Simulation summary

When GdAl$_{23}$GeSi$_5$O$_{48}$ in P1, no. 1 is calculated with DFT-r2SCAN, the V/N is 9.7 Å^3/atom.
We ran r2SCAN+rVV10 on NpB$_6$O$_{12}$ in C2/c, no. 15 and found that its V/N is 11.1 Å^3/atom.
We ran r2SCAN+rVV10 on K19BaO(CN2)8F3 in Cm and found that its V/N is 18.0 Å^3/atom.
When In$_2$GaBAs$_4$ in I$\bar{4}$, no. 82 is calculated with DFT-HSE06, the V/N is 22.5 Å^3/atom.
We ran DFT-r2SCAN on Sc$_2$SbAs in P4/nmm, no. 129 and found that its V/N is 23.0 Å^3/atom.
We ran r2SCAN+rVV10 on tetragonal Al2 Bi1 Se4 in P4/nnc and found that its V/N is 27.0 Å^3/atom.
When NbGeSb in P4/nmm is calculated with DFT-r2SCAN, the V/N is 19.1 Å^3/atom.
We ran DFT-r2SCAN on samarium dioxycarbonate in Cmcm, no. 63 and found that its V/N is 13.0 Å^3/atom.
When Nb$_{29}$N$_{49}$ in Cm, no. 8 is calculated with DFT-PBEsol, the V/N is 13.0 Å^3/atom.
We ran DFT-r2SCAN on Ti$_4$Au$_6$N$_3$ in P4/mmm, no. 123 and found that its V/N is 14.5 Å^3/atom.
We ran DFT-r2SCAN on Al3BC3 in P-3c1 and found that its V/N is 11.3 Å^3/atom.
We ran DFT-r2SCAN on YCu6Al6 in Immm and found that its V/N is 14.3 Å^3/atom.
We ran r2SCAN+rVV10 on Er$_{11}$Ni$_8$Bi$_{11}$ in C2, no. 5 and found that its V/N is 23.3 Å^3/atom.
When CoSn4 in Ccce is calculated with DFT-r2SCAN, the V/N is 22.4 Å^3/atom.
We ran DFT-r2SCAN on Ta$_3$NbSn in P4/nmm, no. 129 and found that its V/N is 18.9 Å^3/atom.
We ran DFT-r2SCAN on CoRhGe$_2$ in P2$_1$, no. 4 and found that its V/N is 13.5 Å^3/atom.
We ran DFT-r2SCAN on DyPaO4 in R-3m and found that its V/N is 12.9 Å^3/atom.
When RbBa2AgHg2Se2S2F2 in C2/m is calculated with DFT-r2SCAN, the V/N is 26.5 Å^3/atom.
When GaF3 in R-3c (no spin) is calculated with DFT-r2SCAN, the V/N is 11.5 Å^3/atom. Experiment gives GaF3 (R-3c) a volume of 11.77 Å³/atom (293 K, diffraction).
We ran r2SCAN+U on Rb$_2$CoSi$_3$O$_9$ in P$\bar{1}$, no. 2 and found that its V/N is 12.9 Å^3/atom.
When CsZnScSe$_3$ in Cmcm, no. 63 is calculated with DFT-HSE06, the V/N is 28.6 Å^3/atom.
When KGdI4 in P2/m is calculated with DFT-HSE06, the V/N is 48.4 Å^3/atom.
We ran DFT-HSE06 on HfSn$_2$O$_4$ in P4$_2$/mbc, no. 135 and found that its V/N is 17.3 Å^3/atom.
When Er$_2$MgNi$_2$ in R$\bar{3}$, no. 148 is calculated with DFT-r2SCAN, the V/N is 19.6 Å^3/atom.
We ran DFT-r2SCAN on CaTi$_3$O$_7$ in Pnma, no. 62 and found that its V/N is 13.3 Å^3/atom.
When BaPd$_4$Ge$_{12}$ in Im$\bar{3}$, no. 204 is calculated with DFT-r2SCAN, the V/N is 19.5 Å^3/atom.
When Ni$_8$CoSn$_4$Te$_8$ in P6$_3$/mmc, no. 194 is calculated with DFT-r2SCAN, the V/N is 20.1 Å^3/atom.
We ran DFT-r2SCAN on TiGeO4 in Pmn21 and found that its V/N is 9.9 Å^3/atom.
We ran DFT-r2SCAN on NiPt in P2/m, no. 10 and found that its V/N is 13.2 Å^3/atom.
When Ni$_2$Sn$_4$Te in P$\bar{3}$m1, no. 164 is calculated with DFT-r2SCAN, the V/N is 23.4 Å^3/atom.
When Zr$_4$In$_2$C$_3$ in P$\bar{3}$m1, no. 164 is calculated with r2SCAN+rVV10, the V/N is 16.7 Å^3/atom.
We ran DFT-r2SCAN on CaAs$_2$O$_6$ in P$\bar{3}$1m, no. 162 and found that its V/N is 11.5 Å^3/atom.